First-principles data

Compound & Symmetry & Method & Volume [Å³ per atom] & lab value \\
\hline
InSe & P-3m1 & r²SCAN+rVV10 & 29.4 & - \\
CsZr3CoAs2S2 & R-3m & r²SCAN & 21.2 & - \\
Rb$_4$Li$_3$CuSe$_2$S$_2$ & P-4m2 & rev-vdW-DF2 & 24.2 & - \\
ScCo$_2$P$_2$ & I4/mmm & r²SCAN & 12.7 & - \\
WSiO4 & Cmcm & r²SCAN+U & 11.7 & - \\
Mg$_8$Zn$_3$GaSe$_{12}$ & Cm & HSEsol & 24.9 & - \\
KMnSiO2F4 & P-1 & r²SCAN+U & 15.7 & - \\
chalcopyrite BeSiN$_2$ & - & r²SCAN & 8.3 & BeSiN2 (Pna21): volume = 8.36 Å³/atom (diffraction) \\